CaLa2Co2 (Cmmm) by DFT-r2SCAN → volume 29 Å³ per atom
Ag3IrF7 (Cm) by DFT-r2SCAN → volume 14 Å³ per atom
Li3Ba6I14 (P3) by r²SCAN+rVV10 → volume 39 Å³ per atom
Tl2ThTe3 (C2/m) by r²SCAN+rVV10 → volume 37 Å³ per atom
MgZrIn2 (I4/mmm) by DFT-r2SCAN → volume 22 Å³ per atom
CoGe13Si17P (P1) by DFT-r2SCAN → volume 21 Å³ per atom
TlSrScBr6 (P-31c) by r²SCAN+rVV10 → volume 35 Å³ per atom
Ba2LaSnSe5 (Cmc21) by r²SCAN+rVV10 → volume 31 Å³ per atom
TlBiZn2Cl8 (R-3) by r²SCAN+rVV10 → volume 26 Å³ per atom
CaPa2MoO8 (Cmmm) by DFT-r2SCAN → volume 14 Å³ per atom
PbTaSe2 (P-6m2) by DFT-r2SCAN → volume 23 Å³ per atom; vs observed: volume = 23.96 Å³/atom (diffraction)
CeTiO3Cl (C2/m) by r²SCAN+U → volume 16 Å³ per atom
CdMn2(P2O7)2 (P-1) by r²SCAN+U → volume 12 Å³ per atom
La2ScAl3 (R-3m) by DFT-r2SCAN → volume 24 Å³ per atom
La4Au3Ge (Pmm2) by DFT-r2SCAN → volume 28 Å³ per atom
Ca2Ni3P4 (P-4m2) by DFT-r2SCAN → volume 15 Å³ per atom
Rh14IrCu (Amm2) by DFT-r2SCAN → volume 14 Å³ per atom
Cs4BaV6O18 (R3c) by DFT-r2SCAN → volume 19 Å³ per atom
Tl2Sn3Cl8 (C2/m) by r²SCAN+rVV10 → volume 31 Å³ per atom
RbBiF4 (Pmmn) by DFT-r2SCAN → volume 18 Å³ per atom
Co3Ir (Pmm2) by DFT-r2SCAN → volume 12 Å³ per atom
LiBaSbS3 (Pbam) by r²SCAN+rVV10 → volume 26 Å³ per atom; vs observed: volume = 25.98 Å³/atom (293 K, diffraction)
BaCeAu2Sn2 (P-3m1) by DFT-r2SCAN → volume 28 Å³ per atom
Mg2Pd9Ag (P4/mmm) by DFT-r2SCAN → volume 15 Å³ per atom